Q: What does r²SCAN+rVV10 give for a Ptᵢ⁰ center in Y₃PtAl₃Ge₂ (#189) (27 atoms per supercell)?
A: The density of states within about 0.4 eV of the Fermi energy is 0.352 states/eV per atom.

Task: estimate the r²SCAN result for MgCdZnS₃(010) surface (#44) (film 7.9 angstroms in thickness).
Answer: surface energy 0.54 J m-2

Task: estimate the PET-OMat-S (machine-learned potential) result for the (10-10) surface of FeCo2 (P-3m1) (10.2 Å film).
Answer: surface energy 2.45 J m-2

Q: What does GGA-PBEsol give for the (110) surface of La4AgAl (P4/mmm) (5.4 Å film)?
A: The calculated Eg is 0.00 eV.

Q: What does MVS give for a V_{Li}⁰ center in LiCa₂ReO₆ (#12) (40 atoms per supercell)?
A: The calculated largest energy gap near the Fermi level is 2.503 eV and the calculated HOMO-LUMO gap is 0.000 eV.

Task: estimate the EAM (force field) result for TiWAg₃Al₃ (#47).
Answer: mean atomic volume 17.2 Å3/atom

Q: What does GGA-PBEsol give for AlBAs₂(112̄0) surface (#160) (film 3.7 angstroms in thickness)?
A: The electron affinity χ is 4.40 eV.

Task: estimate the r²SCAN result for Pt₄Cu₃Al (#12).
Answer: lattice parameter along the a axis 5.618 angstrom, b-axis length 5.615 angstrom, unit cell dimension c 7.441 angstrom, ρ_calc 15.24 g/cc, mean NN distance 2.619 angstrom and interaxial angle β in the conventional cell 112.1 deg

Q: What does MACE-MPA-0 (machine-learned potential) give for Hf2Fe2Ir4CoNi3Ga4 (Fmm2)?
A: The bulk elastic modulus is 195 GPa.

Q: What does BLYP give for AgBiF₄(110) surface (#109) (film 10.8 angstroms in thickness)?
A: The calculated Eg is 2.89 eV.

Q: What does GGA-PBEsol give for LaMn₆Sn₄Ge₂(101̄1) surface (#191) (film 12.2 angstroms in thickness)?
A: The workfunction is 4.45 eV.

Q: What does r²SCAN give for Ti₂WCo₃Ge₃(010) surface (#38) (film 10.5 angstroms in thickness)?
A: The density of states within about 0.2 eV of the Fermi energy is 0.427 states/eV per atom, the spin polarization near the Fermi level is 13.09 % and the maximum local spin moment is 1.699 Bohr magnetons.

Q: What does r²SCAN+rVV10 give for B₆P₅N (#189)?
A: The ρ_calc is 2.031 g/cc, the mean NN distance is 1.718 angstrom, the lattice parameter along the a axis is 5.357 angstrom, the unit cell dimension c is 7.690 angstrom, the mean separation ⟨d⟩ between nitrogen and its 3 closest neighbors is 1.504 angstrom and the mean separation ⟨d⟩ between phosphorus and its 3 closest neighbors is 1.848 angstrom.

Q: What does GGA-PBEsol give for Cu₂HfS₂Se(001) surface (#12) (film 19.9 angstroms in thickness)?
A: The electron affinity χ is 4.07 eV.

Task: estimate the SOGGA result for a Ge_{Si} center in ScPdSi (#62) (site fraction 1/8).
Answer: density of states within about 0.4 eV of the Fermi energy 0.581 states/eV per atom

Q: What does PET-OMAD-S (machine-learned potential) give for ScLuS3 (Pnma)?
A: The formation energy is -1.82 eV per atom.

Task: estimate the r²SCAN+D3(BJ)-ATM result for Hf₂TiN (#71).
Answer: formation energy -1.05 eV per atom

Task: estimate the r²SCAN result for Zr₂C(112̄0) surface (#166) (film 5.0 angstroms in thickness).
Answer: density of states within about 0.2 eV of the Fermi energy 0.895 states/eV per atom

Q: What does r²SCAN+D3(BJ) give for ordered SnS₀.₅Se₁.₅ (#8)?
A: The mean atomic volume is 25.5 Å3/atom.

Q: What does HSE give for La₅Cu₄Zn(101) surface (#123) (film 3.5 angstroms in thickness)?
A: The density of states within about 0.2 eV of the Fermi energy is 0.965 states/eV per atom.

Q: What does r²SCAN give for a Zn_{Mn} center in MnAl (#221) (site fraction 1/16)?
A: The lattice parameter along the a axis is 3.030 angstrom, the ⟨dNN⟩ (dopant site, 8-fold coordination) is 2.653 angstrom and the volume change per atom is -0.127 %.

Q: What does HSE give for Ca₂MgS₃ (#164)?
A: The calculated Eg is 3.56 eV.

Task: estimate the SOGGA result for Sr₂In₃(100) surface (#43) (film 11.3 angstroms in thickness).
Answer: density of states within about 0.2 eV of the Fermi energy 0.707 states/eV per atom

Task: estimate the r²SCAN result for the (311) surface of Cu2O (Pn-3m) (7.6 Å film) (remark: doubtful: the gap is so narrow that the bands may be crossed or inverted).
Answer: calculated minimum direct band gap 0.086 eV
Experiment gives bulk Cu2O (cuprite, simple cubic, Pn-3m) a band gap of 2.12 eV (300 K, time-resolved two-photon photoemission).

Q: What does r²SCAN give for Be₂CdSe₃(010) surface (#43) (film 5.8 angstroms in thickness)?
A: The VBM depth below vacuum is 5.90 eV.

Task: estimate the HSE result for Pd₁₃Sn₂ (#2) (remark: doubtful: it includes the strain energy of another functional's geometry).
Answer: formation energy -0.42 eV per atom

Task: estimate the r²SCAN result for CaYAuAg (F-43m).
Answer: density of states within about 0.4 eV of the Fermi energy 0.634 states/eV per atom

Q: What does r²SCAN give for ordered NiZr₀.₂₅Ti₀.₇₅ (#139)?
A: The ρ_calc is 6.900 g/cc, the mean NN distance is 2.531 angstrom, the lattice parameter along the a axis is 6.190 angstrom, the unit cell dimension c is 11.80 angstrom, the mean separation ⟨d⟩ between titanium and its 8 closest neighbors is 2.634 angstrom and the mean separation ⟨d⟩ between zirconium and its 8 closest neighbors is 2.682 angstrom.

Task: estimate the HSE result for Pt5Ni3Si8 (Pm).
Answer: density of states within about 0.4 eV of the Fermi energy 0.197 states/eV per atom

Task: estimate the r²SCAN+SOC result for CaLaZn(100) surface (#107) (film 5.4 angstroms in thickness) (remark: doubtful: it includes the strain energy of another functional's geometry).
Answer: surface energy 0.88 J m-2

Task: estimate the r²SCAN result for Sc5Rh6Ga (Immm).
Answer: formation energy -1.06 eV per atom

Task: estimate the HSE result for Cs₄RuO₄(001) surface (#87) (film 5.9 angstroms in thickness) (remark: not the ground state).
Answer: surface energy 0.12 J m-2